Simulation summary

| Crystal | Symmetry | System | Functional | Remark | Result | lab value |
|---|---|---|---|---|---|---|
| α-SnSe | Pnma | - | optB86b-vdW, Reuss's bound, as under hydrostatic pressure | - | bulk modulus 31 GPa | bulk modulus 31 GPa (isothermal) |
| strontiofluorite (SrF2) | - | - | HSE | - | calculated minimum direct band gap 9.04 eV | - |
| Th3P4-type La3S4 | - | - | HSEsol | - | elastic tensor component C33 128 GPa; elastic tensor component C44 34.3 GPa; elastic tensor component C66 34.3 GPa | - |
| scheelite-type MoPbO4 | - | geometry optimized with r2SCAN | an optimally tuned hybrid with spin-orbit coupling | - | calculated minimum direct band gap 4.10 eV | - |
| W | Im-3m | - | revTPSS | - | elastic tensor component C33 567 GPa; elastic tensor component C44 161 GPa; elastic tensor component C66 161 GPa | C44 160.72 GPa (bcc, single crystal, 300 K) |
| alabandite (MnS) | - | - | r2SCAN+D3 | D3 may have made this false | calculated minimum direct band gap 2.07 eV | - |
| fcc Cu | - | - | BEEF-vdW | - | longitudinal acoustic velocity (v_L) 4.62 km/s; shear wave velocity 2.30 km/s; Debye temperature θ_D 327 K | longitudinal speed of sound 5.01 km/s (approximate), transverse speed of sound 2.25 km/s (torsion wave in bar), Debye temperature 343 K (compiled low-temperature limit) |
| Tl3VS4 | I-43m | on the r2SCAN+rVV10 structure | r2SCAN0 | - | calculated minimum direct band gap 3.61 eV | band gap 1.76 eV (cubic, photoconductivity) |